Simulation summary

1. SiC in P42/mnm, no. 136, -1.6% isotropic strain within the (001) plane: PBEsol volume 11 Å³/atom [experimental value: unstrained SiC (R3m): volume 10.33 Å³/atom (diffraction)]
2. ZrSn2Se6 in R-3, no. 148: vdW-DF2 volume 30 Å³/atom
3. IrV in I41/amd, no. 141: r2SCAN-L volume 14 Å³/atom [experimental value: IrV (P4/mmm): volume 13.79 Å³/atom (diffraction)]
4. AlPtRuMo5 in Pmm2, no. 25: rev-vdW-DF2 volume 15 Å³/atom
5. Cu2PbO3 in Cmmm, no. 65: MACE-MPA-0 (machine-learned potential) volume 14 Å³/atom
6. HfNb4 in R-3m: LDA volume 18 Å³/atom
7. Ag3SO4F in P-43m, no. 215: TPSS volume 14 Å³/atom
8. In2GeTe in I-42d, no. 122: SOGGA volume 32 Å³/atom
9. Pb2CaSrTeS3 in Pm, no. 6: PET-OMat-S (machine-learned potential) volume 29 Å³/atom
10. CuCo4Lu5 in P4/mmm, no. 123: PET-OMat-S (machine-learned potential) volume 18 Å³/atom
11. ZnSc2SiO6 in R3, no. 146: HSE06 volume 11 Å³/atom
12. Bi2O2Te in I4/mmm, no. 139: MACE-MPA-0 (machine-learned potential) volume 21 Å³/atom
13. Zn5CdSe6 in P-4m2, no. 115: AM05 volume 24 Å³/atom
14. AgCaP in P63/mmc, no. 194: revTPSS volume 21 Å³/atom [experimental value: AgCaP (P-62m): volume 19.93 Å³/atom (diffraction)]
15. TlGa5InSb7 in R3m, no. 160: GAM volume 34 Å³/atom
16. AlNiSrGe2 in I4mm, no. 107: BEEF-vdW volume 20 Å³/atom
17. IrNaRbCsCl6 in F-43m, no. 216: PBEsol volume 26 Å³/atom
18. PbSr2S4 in P21/m, no. 11: HSE06 volume 28 Å³/atom
19. Al3AuY3Si2 in P-62m, no. 189: LDA volume 19 Å³/atom
20. dry ice (CO2): vdW-DF2 volume 14 Å³/atom [experimental value: volume 14.82 Å³/atom (150 K, diffraction)]
21. NbTa2Si in Ama2, no. 40, -0.5% isotropic strain within the (010) plane: HSE03+SOC volume 16 Å³/atom
22. Al8P4As3Sb in P3m1, no. 156, uniaxial strain ε = -0.75% along [11-20]: SevenNet-0 (machine-learned potential) volume 23 Å³/atom
23. NOBrF4 in I4cm, no. 108, under 3 GPa pressure: r2SCAN+D4 volume 13 Å³/atom
24. PtV in P4/mmm, no. 123, +2% isotropic strain within the (001) plane: r²SCAN volume 14 Å³/atom [experimental value: unstrained PtV (P4/mmm): volume 14.08 Å³/atom (diffraction)]
25. Ag3Zr2 in I4/mmm, no. 139: r2SCAN+D3(BJ)-ATM volume 19 Å³/atom
26. IrAsTe in Pmn21: r²SCAN volume 21 Å³/atom
27. orthorhombic ZnSiN2 in Pna21: r2SCAN+D3(BJ) volume 10 Å³/atom
28. LaZnGe in P-6m2: OFR2 volume 22 Å³/atom
29. NiPtGe in F-43m: SCAN volume 15 Å³/atom
30. LiO in P42/mnm, no. 136, uniaxial strain ε = +0.8% along [100]: PBEsol volume 10 Å³/atom [experimental value: unstrained LiO (P63/mmc): volume 8.37 Å³/atom (diffraction)]
31. Al3PAsSb in C2221, no. 20, under 1.5 GPa pressure: BEEF-vdW volume 24 Å³/atom
32. Zn2Hg2MgS5 in Imm2, no. 44: HSE06 volume 23 Å³/atom